Simulation summary

Formula, Space group, Theory, Remark, Heat of formation [eV/atom], lab value
C20H12As4S4, C2/c, r²SCAN+D3(BJ)-ATM, -, 0.05, -
Cu₃Mg₅, "Cmmm, #65", BEEF-vdW, doubtful: it includes the strain energy of another functional's geometry, -0.05, -
Bi₄S₂TeSeCl₄, "Cm, #8", rev-vdW-DF2, -, -0.72, -
A15 SnV₃, "Pm-3n, #223", DFT (r2SCAN), -, -0.11, "formation enthalpy = -0.173 eV/atom (cubic, 298 K)"
GeS₂, "P6₃/mmc, #194", RPA@r²SCAN, -, 0.03, GeS2 (phase not stated): formation enthalpy = -125.4 kJ/mol (298 K)
Sn₂Co₄LuLa₃, "Amm2, #38", DFT-PBEsol, -, -0.32, -
Au₃AgNi₈, "P-6m2, #187", DFT (r2SCAN), -, 0.27, -
Bi₂Sr₅OS, "P4/mmm, #123", DFT-PBEsol, -, -1.61, -
Ti₆C₅Se, "C2/m, #12", DFT-PBEsol, -, -0.83, -
CoNi, "Pm-3m, #221", DFT (r2SCAN), -, 0.12, -
Al₂ZnLaSi, "I4mm, #107", vdW-DF-C09, -, -0.47, -
Fe2PtPdNi2, P4/mmm, rev-vdW-DF2, -, -0.03, -
Sc₂KRbAs₂O, "I4mm, #107", DFT-PBEsol, -, -1.53, -
CuSrBaO₂F₂, "Cmcm, #63", r²SCAN-L, doubtful: it includes the strain energy of another functional's geometry, -2.75, -
TlAg₂, "Cmcm, #63", DFT (LDA), doubtful: it includes the strain energy of another functional's geometry, 0.12, -
BiSc₃O, "Pm-3m, #221", MACE-MPA-0 (machine-learned potential), -, -1.42, -
SnMo3Se3Te5, P3m1, PET-OMat-S (machine-learned potential), doubtful: it includes the strain energy of another functional's geometry, -0.30, -
InAu₂Sb, "P4/mmm, #123", SevenNet-l3i5 (machine-learned potential), -, -0.12, -
La4RuNi3, Pmm2, DFT-PBEsol, -, -0.25, -
RhScBaO₆, "P312, #149", DFT (LDA), doubtful: it includes the strain energy of another functional's geometry, -2.10, -
Ga₂ZnCoSr, "P4/mmm, #123", TM, -, -0.26, -
SnPb₂SrTe₄, "P4/mmm, #123", DFT (r2SCAN), -, -0.81, -
ZrW2VC4, C2/m, RPA@r²SCAN, "doubtful: the cells may differ in a second way, such as a distortion that only some of them made, so their differences needn't come from the stated change", -0.32, -
hexagonal SnPt, -, DFT (r2SCAN), -, -0.61, "formation enthalpy = -117 kJ/mol, or -0.607 eV per atom (give or take 0.022, at 298 K, by direct calorimetry)"
MoHfSi₂C₄, "P3m1, #156", RPA@r²SCAN, -, 0.16, -
ordered Cd₀.₂₅Hg₀.₅Zn₀.₂₅S, "Ama2, #40", DFT-PBEsol, -, -0.42, -
Ga₃AgIr₄, "P4/mmm, #123", PET-MAD-S 1.6 (machine-learned potential), -, -0.19, -
GaPd₅P, "P4/mmm, #123", hybrid DFT (HSE06), -, -0.76, -
ordered PbCd₂S₀.₅Se₂.₅, "P3m1, #156", hybrid DFT (HSE06), -, -0.62, -
AlV₂, "Cmcm, #63", TM, -, -0.17, -
C₂Cl₄N₃Bi, "Cmcm, #63", optB88-vdW, doubtful: it includes the strain energy of another functional's geometry, -0.01, -
BaRh2O6, P-31m, hybrid DFT (HSE06), doubtful: it includes the strain energy of another functional's geometry, -1.11, -